| compound | symmetry | system | functional | remark | result | experiment |
|---|---|---|---|---|---|---|
| 2H-S2Ta | - | +1.5% uniaxial strain along [11-20] | r²SCAN+D3(BJ) | - | V/N 19.4 Å^3/atom | unstrained S2Ta (P63/mmc): volume = 19.18 Å³/atom (diffraction) |
| Mg2SeS | P3m1 | 1 + 1 superlattice | r2SCAN | - | mass per unit volume 2.724 g cm⁻³; average nearest-neighbor distance ⟨dNN⟩ 2.480 Å; lattice parameter a 4.117 Å; c 6.630 Å; mean Se–neighbor distance (4 nearest neighbors) 2.548 Å; mean S–neighbor distance (4 nearest neighbors) 2.473 Å | - |
| ordered Ga0.625Al0.375Sb | P3m1, trigonal | - | DSH | - | theoretical energy band gap 1.02 eV | - |
| Al4CO4 | Cmc21 | - | MACE-MPA-0+D3(BJ) (machine-learned potential) | - | V/N 12.3 Å^3/atom | volume = 12.46 Å³/atom (diffraction) |
| Ba2H2Se | I4/mmm, tetragonal | -0.5% biaxial strain in the (100) plane | r2SCAN | - | theoretical minimum direct band gap 2.496 eV | - |
| Cd2SnO4 | C2/m | - | r²SCAN+D3(BJ)-ATM | - | V/N 13.2 Å^3/atom | Cd2SnO4 (Pbam): volume = 12.51 Å³/atom (diffraction) |
| BrS | Aea2, orthorhombic | at 2 GPa | HSE06+D3 | - | frequency of the lowest Γ-point optical mode (negative values denote imaginary frequencies) 31.13 cm⁻¹ | - |
| CdH5Rb3 | I4/mcm, tetragonal | - | MACE-MPA-0 (machine-learned potential) | - | bulk modulus 20 GPa | - |
| MnNi5 | Cmmm, orthorhombic | - | PBEsol+SOC | - | density of states N(E) averaged over approximately EF ± 0.2 eV 1.182 states/eV per atom; maximum spin magnetic moment on a single atom 3.191 μ_B; maximum absolute site-resolved orbital moment m_orb 0.039 μ_B | - |
| Ba2O8Re2Sr | R-3m, rhombohedral | - | HSE06 | not the ground state | theoretical energy band gap 2.06 eV | - |
| TaVWRu | P4mm | - | HSEsol | without LO-TO splitting | top zone-centre optical mode 329 cm⁻¹ | - |
| BaHfSe3 | R-3c, rhombohedral | on the lattice of BaHfS3 | SOGGA11-X | - | theoretical energy band gap 2.74 eV | - |